DFT results

B1WC run on K₂NaSbO₄ in I4̄, #82 finished: theoretical smallest valence-to-conduction band gap at the same k-point = 4.388 eV
HSE06 run on Li₂CdSi (lithium cadmium silicide) in F4̄3m, #216, fixed Li₂ZnSi cell finished: theoretical smallest valence-to-conduction band gap at the same k-point = 1.502 eV
DD-RSH-CAM run on ordered BeS₀.₅Se₀.₅ in I4̄2d, #122, ε_biax = -2% in the (100) plane finished: theoretical smallest valence-to-conduction band gap at the same k-point = 3.893 eV
evGW0@r2SCAN run on Zn₂Cd₃SeTe₄ in Cm, #8 finished: theoretical smallest valence-to-conduction band gap at the same k-point = 1.841 eV
TPSSh run on CsY₂Br₇ (cesium yttrium bromide) in Cmmm, #65 finished: theoretical smallest valence-to-conduction band gap at the same k-point = 3.833 eV
HLE16 run on C10H8N6 in P21, at 0.5 GPa finished: theoretical smallest valence-to-conduction band gap at the same k-point = 3.910 eV
HSE06+D3(BJ) run on PSeCl in P2₁/m, #11 finished: theoretical smallest valence-to-conduction band gap at the same k-point = 1.036 eV, median of the energy distribution of optical transitions = 4.903 eV
HSEsol run on SrPb2N2 in P-3m1, on the lattice of SrCa2N2 finished: theoretical smallest valence-to-conduction band gap at the same k-point = 0.647 eV
r2SCAN run on VS₂H in R3m, #160 finished: theoretical smallest valence-to-conduction band gap at the same k-point = 2.183 eV
r2SCAN+D3(BJ) run on Hf₄SnS₃Se₇ in P3m1, #156, +1.6% axial strain in the [11̄00] direction finished: theoretical smallest valence-to-conduction band gap at the same k-point = 1.417 eV
HSE06 run on ZnCN₂ in R3̄m, #166, +2% axial strain in the [11̄00] direction finished: theoretical smallest valence-to-conduction band gap at the same k-point = 4.692 eV
HSE06 run on La3TiO4Cl5 in Pnma, -3% biaxial strain in the (100) plane, other dimensions held finished: theoretical smallest valence-to-conduction band gap at the same k-point = 5.269 eV, harmonic average of the effective mass of holes over crystal directions = 0.852 m₀, E(ε) − E(0) = 21.09 meV per atom, mean biaxial stress (tension positive) = -6.317 GPa
HSE06@PBE run on ordered In₀.₅Al₀.₅P in P4̄m2, #115, +1% axial strain in the [001] direction finished: theoretical smallest valence-to-conduction band gap at the same k-point = 2.500 eV; vs measured: In0.5Al0.5P (alloy, F-43m): smallest direct gap 2.61 eV (film, 6e+17 carriers per cm³, p-type cladding layer in laser structure, photoreflectance)
GW (G0W0@r2SCAN) run on CdIn₂SiO₆ in R3, #146, +4.5% axial strain in the [0001] direction finished: theoretical smallest valence-to-conduction band gap at the same k-point = 2.662 eV
HSE06+D3(BJ) run on C12F8AuN5O3 in C2 finished: theoretical smallest valence-to-conduction band gap at the same k-point = 2.863 eV
HSE06 run on RaCaScSbO6 in F-43m finished: theoretical smallest valence-to-conduction band gap at the same k-point = 5.387 eV
WC run on Ga2Al2BAs5 in R3m, -3.6% uniaxial strain along [0001] finished: theoretical smallest valence-to-conduction band gap at the same k-point = 0.262 eV
LAK run on BaCrO₄ (barium chromium oxide) in I4₁/a, #88, -1.5% axial strain in the [100] direction finished: theoretical smallest valence-to-conduction band gap at the same k-point = 2.862 eV; vs measured: unstrained BaCrO4 (Pnma): band gap 2.63 eV (powder, UV-visible diffuse reflectance)
MN12-SX run on CaSc₂O₄ (calcium scandium oxide) in Pnma, #62, [100], [010] shear strain component = +5.4% finished: theoretical smallest valence-to-conduction band gap at the same k-point = 5.477 eV
HSE06@PBE run on Mo2SSe3 in P3m1 finished: theoretical smallest valence-to-conduction band gap at the same k-point = 1.573 eV
HSE06 run on ordered Hg₀.₂₅Zn₀.₇₅S in P3m1, #156 finished: theoretical smallest valence-to-conduction band gap at the same k-point = 1.884 eV, harmonic average of the effective mass of holes over crystal directions = 0.532 m₀
vdW-DF2 run on Ba₂Y₂O₅ (barium yttrium oxide) in C2/m, #12 finished: theoretical smallest valence-to-conduction band gap at the same k-point = 3.118 eV
HSE06+D3 run on C5H13Cl3N2Cd in P21, on the lattice of C5H13Cl3N2Zn finished: theoretical smallest valence-to-conduction band gap at the same k-point = 6.004 eV, harmonic average of the effective mass of holes over crystal directions = 2.746 m₀
HSE06+D3(BJ) run on HfH2S2 in C2/m, on the lattice of HfH2Se2 finished: theoretical smallest valence-to-conduction band gap at the same k-point = 3.060 eV